| crystal | symmetry | case | experiment | method | remark | result |
|---|---|---|---|---|---|---|
| titanium dioxide | C222_1, orthorhombic | - | TiO2 (P42/mnm): volume 10.38 Å³/atom (diffraction) | PET-OMAD-S (machine-learned potential) | - | volume 24.1 Å³/atom |
| cadmoselite (cadmium selenide) | - | - | - | SevenNet-0 (machine-learned potential) | doubtful: it includes the strain energy of another functional's geometry | energy relative to the rocksalt structure -152.8 meV/atom |
| silica | P6_322, hexagonal | -0.75% biaxial strain in the (11-20) plane | SiO2 (amorphous): electron mass 0.5 m_e (film, tunnelling effective mass, thermally grown thin oxide, Fowler-Nordheim tunnelling) | r2SCAN | - | mean electron mass 0.57 m_e |
| Y2ZrO5 | C2/c, monoclinic | - | - | PBEsol | - | lattice constant a 11.72 Å; lattice constant b 5.488 Å; lattice constant c 7.624 Å; density 5.158 g/cm³; mean distance to the nearest neighbour 2.113 Å; β of the conventional cell 113.5 ° |
| GeSc2Se2Te2 | - | free-standing 2D crystal, +1% biaxial strain in its plane | - | rev-vdW-DF2 | - | mean distance to the nearest neighbour 2.766 Å; height between the outermost atoms 10.49 Å; shortest distance from Sc to its first shell of neighbours 2.805 Å; longest distance from Sc to its first shell of neighbours 2.852 Å |
| copper metavanadate | P-1, triclinic | +1.5% biaxial strain in the (010) plane, other dimensions held | - | PBE | - | net moment 0.11 μB/atom |
| MnBi2Te4 | R-3m, rhombohedral | -4.5% uniaxial strain along [11-20] | unstrained MnBi2Te4 (R-3m): volume 31.69 Å³/atom (diffraction) | PET-OMat-S+D3(BJ) (machine-learned potential) | - | volume 30.1 Å³/atom |
| InGaAs2 | P3m1, trigonal | - | Ga0.5In0.5As (alloy, F-43m): band gap 0.72 eV (polycrystal, 300 K, direct, n = 5e16 to 2.5e18 cm-3, photoconductivity) | HSE06 | - | calculated smallest direct gap 0.221 eV |
| KYSn2O6 | P4/mmm, tetragonal | - | - | WC | - | calculated band gap 1.35 eV |
| PbCdBr4 | P2/m, monoclinic | - | - | PBE0 | - | calculated smallest direct gap 4.597 eV |
| Zr3PtSi4 | Pm, monoclinic | - | - | SevenNet-0 (machine-learned potential) | without LO-TO splitting | top optical phonon 374 cm-1 |
| PdFeCo3Ni3 | P4mm | - | - | AM05 | - | energy of formation 0.02 eV/atom |
| TiMo2AlCo8 | P3m1, trigonal | - | - | SevenNet-l3i5 (machine-learned potential) | - | elastic constant C44 43.58 GPa |
| MgZnO2 | R-3m, rhombohedral | -1.2% biaxial strain in the (0001) plane | - | PBEsol | - | lattice constant a 2.971 Å; lattice constant c 14.73 Å; density 5.384 g/cm³; mean distance to the nearest neighbour 2.099 Å; shortest distance from Zn to its first shell of neighbours 2.131 Å; longest distance from Zn to its first shell of neighbours 2.131 Å |
| Na4Rh2HgSi | R3m, rhombohedral | - | - | optB88-vdW | - | volume 18.0 Å³/atom |
| 4H-silicon carbide | P6_3mc, hexagonal | - | formation enthalpy -66.6 kJ/mol (4H) | PBE+D4 | - | energy of formation -0.33 eV/atom |
| half-Heusler TaFeSb | F-43m | +1.5% uniaxial strain along [110] | - | PBE | doubtful | mean electron mass 0.35 m_e |
| CdHgSTe | Pmm2, orthorhombic | - | - | r2SCAN | - | density 6.460 g/cm³; mean distance to the nearest neighbour 2.649 Å; lattice constant a 4.428 Å; lattice constant b 4.433 Å; lattice constant c 6.189 Å; mean distance from the Cd site to its 6 nearest neighbours 3.187 Å |
| Sc4Se3Te3 | P2/m, monoclinic | - | - | PBE+D3(BJ) | - | volume 25.9 Å³/atom |
| Pb3SiS8 | R-3m | +1.6% biaxial strain in the (0001) plane | - | LDA | - | lattice constant a 7.713 Å; lattice constant c 16.60 Å; density 5.277 g/cm³; mean distance to the nearest neighbour 2.458 Å; shortest distance from Pb to its first shell of neighbours 2.675 Å; longest distance from Pb to its first shell of neighbours 2.687 Å |
| In8Te3Se3S2 | P3m1 | +1.2% shear strain between [11-20] and [0001] | - | PBE+D3(BJ) | - | energy relative to the unstrained cell 0.130 meV/atom; shear stress 0.113 GPa |
| Ba2ScFeO5 | Imma | - | - | r2SCAN | - | net moment 0.00 μB/atom |
| Sn5C4Ge | R3m, rhombohedral | - | - | PET-OMAD-S (machine-learned potential) | doubtful: it relaxed to a cell whose proportions differ from the given one's by over 8% | shear modulus (Hill average) 42.21 GPa; Young's modulus (Hill average) 111.3 GPa; elastic constant C11 164.5 GPa; elastic constant C12 65.27 GPa; elastic constant C13 73.41 GPa; elastic constant C33 168.2 GPa |
| AgCuAu2Sn2 | Cmcm, orthorhombic | +2.4% biaxial strain in the (001) plane, other dimensions held | - | r2SCAN | - | calculated band gap 0.00 eV |